cubic CsNO₃; r2SCAN; enthalpy of formation: -1.05 eV atom⁻¹ [measured: CsNO3 (P31): formation enthalpy = -506.1 kJ/mol, or -1.049 eV/atom (298.15 K, National Bureau of Standards evaluation of thermochemical measurements)]
Ba₃Na₄K₂O₆ (P-3m1, no. 164); r2SCAN+rVV10; enthalpy of formation: -1.91 eV atom⁻¹
Sc2WRu5B2 (P4/mbm); r2SCAN; enthalpy of formation: -0.57 eV atom⁻¹
CuNa₂P (Cmcm, no. 63); r2SCAN; enthalpy of formation: -0.47 eV atom⁻¹
CaSr₄Si₂Sb (I4/mcm, no. 140); r2SCAN; enthalpy of formation: -0.77 eV atom⁻¹
Th₃La₅Ge₆ (P1, no. 1); r2SCAN; enthalpy of formation: -0.87 eV atom⁻¹
Cu2MgSiSe4 (Pmn21); HSE06; enthalpy of formation: -0.69 eV atom⁻¹
Be₃HgSe₄ (I-42m, no. 121); r2SCAN+rVV10; enthalpy of formation: -0.72 eV atom⁻¹
Zr₂ThO₆ (P-31m, no. 162); r2SCAN; enthalpy of formation: -3.77 eV atom⁻¹
SnMgAg₂Se₄ (I-4, no. 82); r2SCAN+rVV10; enthalpy of formation: -0.56 eV atom⁻¹
Ti₂MgN₃ (P-3m1, no. 164); r2SCAN; enthalpy of formation: -1.70 eV atom⁻¹
Ta₄SeS (P4mm, no. 99); r2SCAN+D4; enthalpy of formation: -0.61 eV atom⁻¹
Sn₄RhSm₄ (C2/m, no. 12); r2SCAN; enthalpy of formation: -0.90 eV atom⁻¹
AlB2-type VB₂ (P6/mmm, no. 191); revTPSS; enthalpy of formation: -0.81 eV atom⁻¹ [measured: formation enthalpy = -48.7 kcal/mol (298 K)]
AlZr₂Ge₂Sb (Cmcm, no. 63); r2SCAN; enthalpy of formation: -0.60 eV atom⁻¹
Na2ZnTiSe4 (I-42m); r2SCAN+rVV10; enthalpy of formation: -1.14 eV atom⁻¹
monoclinic MoMnSr₂O₆; r2SCAN+U; enthalpy of formation: -2.65 eV atom⁻¹
VAsO₄ (P2₁/m, no. 11); r2SCAN; enthalpy of formation: -1.93 eV atom⁻¹
Bi₂Na (P4/nmm, no. 129); r2SCAN+rVV10; enthalpy of formation: -0.10 eV atom⁻¹
ThAl₈CdCu₆O₂₄ (Pm-3, no. 200); r2SCAN; enthalpy of formation: -2.25 eV atom⁻¹
Cs2Cd2AsI3 (P-4m2); r2SCAN+rVV10; enthalpy of formation: -1.07 eV atom⁻¹
Al₂CdCsAs₃ (P4₂/mmc, no. 131); r2SCAN; enthalpy of formation: -0.55 eV atom⁻¹
Hf₂Sc₅CsTe₁₂ (P-3, no. 147); r2SCAN+rVV10; enthalpy of formation: -1.30 eV atom⁻¹
TiLuN₂ (R-3m, no. 166); r2SCAN; enthalpy of formation: -1.93 eV atom⁻¹